Within LDA, ordered W₀.₅Mo₀.₅Co₃ (P-6m2) is found to have a calculated bandgap of 0.00 eV.
Within PBE0, SnPt₃S₈ (C2/m) (+1.2% biaxial strain in the (100) plane) is found to have a calculated bandgap of 1.95 eV.
Within HSE, copper(I) gallium oxide (Pna2₁) (-1.6% uniaxial strain along [001]) is found to have a calculated bandgap of 1.32 eV. In experiments on CuGaO2 (Pna21), the optical gap is 1.47 eV (at an unstated temperature, by diffuse reflectance, on a powder).
Within HSE, OsTlBr6 (R-3m) (-1.5% uniaxial strain along [11-20]) is found to have a calculated bandgap of 1.42 eV.
HfTiAg (P4/mmm) was studied in v2-sregTM, where its calculated bandgap equals 0.00 eV.
Cd₅Hg₂Se₇ (R3m) was studied in TM, where its calculated bandgap equals 0.15 eV.
Within RS-DDH, pyrite-type zinc dioxide (+1.5% uniaxial strain along [111]) (remark: doubtful: the k-points may have missed a band edge, or a crossing of bands) is found to have a calculated bandgap of 5.13 eV. As measured, ZnO2 (Pa-3) has a band gap of 4.5 eV (nanostructure, optical measurement).
Ba₅Bi₂OSe (P4/mmm) was studied in GGA-PBEsol, where its calculated bandgap equals 0.41 eV.
Within GGA-PBEsol, MgLiP (P4/nmm) is found to have a calculated bandgap of 0.00 eV. Measurements on MgLiP (cubic MgAgAs type (C1b, half-Heusler), F-43m) find a band gap of 2.3 eV (powder, 300 K, UV-Vis diffuse reflectance).
La₅Cd₂Sn (I4/mcm) was studied in SCAN+rVV10, where its calculated bandgap equals 0.00 eV.
corundum-type V2O3 (R-3c) (-1% biaxial strain in the (11-20) plane) was studied in r²SCAN, where its calculated bandgap equals 0.00 eV. As measured, unstrained V2O3 (C2/c) has a band gap of 0.6 eV (at an unstated temperature).
Pd8Te (I4/mmm) (+0.75% uniaxial strain along [110]) was studied in GGA-PBEsol, where its calculated bandgap equals 0.00 eV.
Within HSE, CsKNa₂Mg₄P₄ (I4mm) is found to have a calculated bandgap of 1.89 eV.
Within GW (G0W0@r²SCAN), LiC₂S₂ (C2/m) is found to have a calculated bandgap of 2.06 eV.
Cu₂FeAlO₄ (P312) was studied in r²SCAN (remark: doubtful), where its calculated bandgap equals 0.35 eV.
CuAlTe2 (I-42d) was studied in HSE, where its calculated bandgap equals 2.21 eV. Experimentally, it has a band gap of 2.06 eV.
Within PBEsol+DMFT, NiPbTeO6 (P312) is found to have a calculated bandgap of 0.00 eV.
BaCu₃O₄ (Cmmm) was studied in OFR2 (remark: doubtful), where its calculated bandgap equals 0.00 eV.
ZnYAlSeTe₃ (P1) was studied in HSE, where its calculated bandgap equals 1.98 eV.
Within HSE, Ba₃NaMg₄ (P4/mmm) is found to have a calculated bandgap of 0.00 eV.
NbW₃Se₆Te₂ (P-6m2) (-0.8% uniaxial strain along [1-100]) was studied in HSE06+D3(BJ), where its calculated bandgap equals 0.00 eV.
Within GGA-PBEsol, Co₃CuAl₄ (P2/m) is found to have a calculated bandgap of 0.00 eV.
Within mTASK, ordered Ga₀.₂Al₀.₈N (I4/m) (-3% uniaxial strain along [100]) is found to have a calculated bandgap of 5.29 eV.
disodium hexafluoroiridate (P-31m) was studied in r²SCAN, where its calculated bandgap equals 0.45 eV.
WTa3S8 (P-6m2) was studied in rev-vdW-DF2, where its calculated bandgap equals 0.00 eV.
Within HSE, Ba₆Zn₂HgIn₃ (Immm) is found to have a calculated bandgap of 0.00 eV.
Within evGW0@r²SCAN, LaBiAl2O6 (P-3m1) (on the lattice of LaYAl2O6) is found to have a calculated bandgap of 3.59 eV.
Within r²SCAN, Mn3Pt (P-4m2) (+4.5% biaxial strain in the (100) plane) is found to have a calculated bandgap of 0.00 eV. Experiment gives unstrained Mn3Pt (cubic L1_2, Pm-3m) a band gap of 0 eV (metallic, no gap).
Within GGA-PBEsol, BaTiP₂ (Cmcm) (on the lattice of BaTiAs2) is found to have a calculated bandgap of 0.00 eV.
Within HSE06+D3(BJ), Sb₂Ga₂SSe₅ (P-3m1) is found to have a calculated bandgap of 0.00 eV.
Within r²SCAN-L, hcp cobalt metal is found to have a calculated bandgap of 0.00 eV. When it is measured, the band gap is 0 eV (a metal, no gap).
TiW₂Al₆ (C222) (at 12 GPa) was studied in SCAN, where its calculated bandgap equals 0.00 eV.